Computed values

Cd₆SSe₂Te₃ in Pmm2, no. 25, neutral native Te interstitial, 24-atom host supercell by DD-RSH-CAM → computed largest spacing between adjacent energy levels near the Fermi level 1.546 eV, computed ε(lowest unoccupied) − ε(highest occupied) 1.546 eV
ordered MoSe₁.₅Te₀.₅ in Imm2, no. 44 by LDA → computed largest spacing between adjacent energy levels near the Fermi level 0.734 eV, computed ε(lowest unoccupied) − ε(highest occupied) 0.734 eV; vs experiment: MoSe1.5Te0.5 (alloy, P63/mmc): optical gap 1.42 eV (1 layer, photoluminescence peak)
Ga₃Al₂B₃P₈ in P222, no. 16, neutral O interstitial, 32-atom host supercell by DD-RSH-CAM → computed largest spacing between adjacent energy levels near the Fermi level 1.720 eV, computed ε(lowest unoccupied) − ε(highest occupied) 1.720 eV
ordered Cd₀.₅Zn₀.₅Te in C2, no. 5 by r²SCAN → computed largest spacing between adjacent energy levels near the Fermi level 1.372 eV, computed ε(lowest unoccupied) − ε(highest occupied) 1.372 eV
RbAuZnS₂ in C2/m, no. 12, Br substituting for S, 1 out of 12 by r²SCAN+D3(BJ)-ATM → computed largest spacing between adjacent energy levels near the Fermi level 0.907 eV, computed ε(lowest unoccupied) − ε(highest occupied) 0.431 eV
Sc2InAl2N5 in Imm2 by AM05 → computed largest spacing between adjacent energy levels near the Fermi level 1.287 eV, computed ε(lowest unoccupied) − ε(highest occupied) 1.287 eV
SnGe5Te6 in Cm by r²SCAN+rVV10 → computed largest spacing between adjacent energy levels near the Fermi level 0.547 eV, computed ε(lowest unoccupied) − ε(highest occupied) 0.547 eV
La₂C₂N₄O in C2/c, no. 15 by DD-PBE0 → computed largest spacing between adjacent energy levels near the Fermi level 5.149 eV, computed ε(lowest unoccupied) − ε(highest occupied) 5.149 eV
NaN3 in R-3m, neutral O interstitial, 32-atom cell by r²SCAN+D3(BJ)-ATM → computed largest spacing between adjacent energy levels near the Fermi level 1.517 eV, computed ε(lowest unoccupied) − ε(highest occupied) 1.517 eV
ordered Mg₀.₅Zn₀.₅Ga₂O₄ in R3m, no. 160, Cd substituting for Ga (4-fold site), 1 out of 16 by HISS → computed largest spacing between adjacent energy levels near the Fermi level 5.006 eV, computed ε(lowest unoccupied) − ε(highest occupied) 0.000 eV, cell spin magnetic moment 1 Bohr magnetons, largest local spin magnetic moment μ_spin 0.108 Bohr magnetons; vs experiment: undoped Mg0.5Zn0.5Ga2O4 (alloy, spinel, Fd-3m): optical gap 4.75 eV (single crystal, 298 K, direct, from α² extrapolation, optical absorption)
ordered In₀.₂₅Ga₀.₇₅Te₀.₇₅Se₀.₂₅ in P3m1, no. 156, S substituting for Se, 1 out of 4 by rev-vdW-DF2 → computed largest spacing between adjacent energy levels near the Fermi level 0.326 eV, computed ε(lowest unoccupied) − ε(highest occupied) 0.326 eV
TlTaF₆ in R3̄, no. 148, Pb substituting for Tl, 1 out of 4 by RS-DDH → computed largest spacing between adjacent energy levels near the Fermi level 5.121 eV, cell spin magnetic moment 1 Bohr magnetons, largest local spin magnetic moment μ_spin 0.265 Bohr magnetons
ordered W₀.₂₅Mo₀.₇₅S₁.₅Te₀.₅ in Pm, no. 6, neutral S monovacancy (site 6 of 6), 24-atom host supercell by DSH → computed largest spacing between adjacent energy levels near the Fermi level 0.380 eV, computed ε(lowest unoccupied) − ε(highest occupied) 0.380 eV
WMo₂Se₂Te₄ in P6̄m2, no. 187, neutral Mo-on-W antisite defect, 36-atom host supercell by rVV10 → computed largest spacing between adjacent energy levels near the Fermi level 0.513 eV, computed ε(lowest unoccupied) − ε(highest occupied) 0.513 eV
wurtzite BN, Cl substituting for N, Cl doping level: 6.25% by DD-r²SCANH (remark: doubtful: the cells may differ in a second way, such as a distortion that only some of them made, so their differences needn't come from the stated change) → computed largest spacing between adjacent energy levels near the Fermi level 5.111 eV, computed ε(lowest unoccupied) − ε(highest occupied) 5.111 eV; vs experiment: undoped BN (hexagonal, P63/mmc): band gap 5.9 eV (direct)
chalcopyrite MgSiP₂ in I4̄2d, no. 122, Mo substituting for Mg, Mo doping level: 10% by HSE (remark: doubtful) → computed largest spacing between adjacent energy levels near the Fermi level 1.055 eV; vs experiment: undoped MgSiP2 (chalcopyrite, I-42d): band gap 2.34 eV (UV-vis-NIR transmittance)